Computed values

| Crystal | Space group | System | Functional | Remark | Result | experiment |
|---|---|---|---|---|---|---|
| Mo2Ir3Co3 | Pm, #6 | - | PBEsol+DMFT | - | max. long-lived d moment (PM state) 0.473 Bohr magnetons; largest instantaneous d-electron local moment 1.767 Bohr magnetons; QP mass enhancement 1.461 | - |
| RbAlAsH | P6_3mc, #186 | - | r2SCAN+D3(BJ) | doubtful: it includes the strain energy of another functional's geometry | formation energy per atom -0.59 eV/atom | - |
| SnGe3Si10 | R3m, #160 | -1% biaxial strain in the (0001) plane | PET-OMat-S (machine-learned potential) | - | strain-induced change in total energy 2.351 meV atom⁻¹; average in-plane stress (σ_xx + σ_yy)/2 (tensile > 0) -1.758 GPa | - |
| NiPd3Au3Al | Ama2, #40 | - | DFT-PBEsol | - | energy relative to the C2/c ordering -15.40 meV atom⁻¹ | - |
| Ta2Mo3C2N3 | P3m1 | - | DFT-PBEsol | - | volume per atom 10.3 Å³/atom | - |
| ZrAgSn | P-62m, #189 | - | hybrid DFT (HSE06) | - | B_0 106 GPa | - |
| P2O3 (diphosphorus trioxide) | Cmc2_1, #36 | - | DFT (r2SCAN) | - | calculated E_g^dir 4.352 eV | - |
| Sn5S2SeTe2 | R-3m, #166 | - | PET-MAD-S 1.6 (machine-learned potential) | - | formation energy per atom -0.35 eV/atom | - |
| Cs3CuGe4 | Pmmn, #59 | - | DFT-PBEsol | - | calculated E_g^dir 1.012 eV | - |
| Hg3Zn2Te5 | Cm, #8 | - | EV93 | - | m_e* 0.03 m₀ | - |
| MgMoSe4 | P2/c | - | DFT (r2SCAN) | - | mean first-shell distance at the Se site 2.553 Å | - |
| CuAu-ordered Ga2PAs | - | -1% biaxial strain in the (001) plane | DFT (LDA) | - | volume per atom 20.9 Å³/atom | - |
| NbSn3S2Se6 | P3m1 | - | PBEsol+DMFT | - | max. long-lived d moment (PM state) 0.338 Bohr magnetons; largest instantaneous d-electron local moment 1.720 Bohr magnetons; QP mass enhancement 1.247 | - |
| Mo2ReSnS8 | Pmm2 | Pmm2 order with 0% unlike pairs | r2SCAN+D3(BJ) | - | a 3.221 Å; b-axis length 12.18 Å; c lattice constant 5.809 Å; D_calc 5.491 g/cm^3; mean NN distance 2.412 Å | - |
| InGaAl4Se6 | Cm | +1.12% shear strain between [010] and [001] | HSE06+D3 | - | calculated E_g^dir 2.520 eV; strain-induced change in total energy 0.079 meV atom⁻¹; shearing stress 0.094 GPa | - |
| In4HgS3 | P2/c, #13 | - | hybrid DFT (HSE06) | - | calculated VBM–CBM gap 0.00 eV | - |
| Mo3Co2NiSi3 | P3m1 | - | DFT (r2SCAN) | - | a 3.795 Å; c lattice constant 10.20 Å; D_calc 7.167 g/cm^3; mean NN distance 2.341 Å; shortest Si–neighbor distance in the first coordination shell 2.258 Å; longest Si bond length in the first coordination shell 2.808 Å | - |
| SnGe2STe2 | P-3m1, #164 | at 2 GPa | DFT (LDA) | doubtful | density of states N(E) averaged over approximately E_F ± 0.2 eV 0.042 states/eV per atom | - |
| MgAu2Ga | Fm-3m | +2.4% biaxial strain in the (001) plane | DFT (r2SCAN) | doubtful: the k-mesh, or the interpolation on it, may be too coarse | strain-induced change in total energy -2.126 meV atom⁻¹; average in-plane stress (σ_xx + σ_yy)/2 (tensile > 0) -0.209 GPa | - |
| Ni3S | C2/m, #12 | +5.4% shear strain between [010] and [100] | SCAN+rVV10 | - | calculated VBM–CBM gap 0.00 eV | - |
| CdAg3 | P6_3/mmc, #194 | -1.5% biaxial strain in the (0001) plane | DFT-PBEsol | - | volume per atom 17.1 Å³/atom | - |
| CuNbO3 | C2/m, #12 | +1.5% uniaxial strain along [100] | hybrid DFT (HSE06) | - | volume per atom 14.1 Å³/atom | unstrained CuNbO3 (C2/m): volume = 13.54 Å³/atom (diffraction) |
| delafossite LaCuO2 | R-3m, #166 | +0.8% biaxial strain in the (10-10) plane | hybrid DFT (HSE06) | doubtful | m_h* (harmonic average over directions) 2.767 m₀ | - |
| W | Fd-3m | +1.5% biaxial strain in the (001) plane | PET-OMat-S (machine-learned potential) | - | strain-induced change in total energy 5.675 meV atom⁻¹; average in-plane stress (σ_xx + σ_yy)/2 (tensile > 0) 3.586 GPa | - |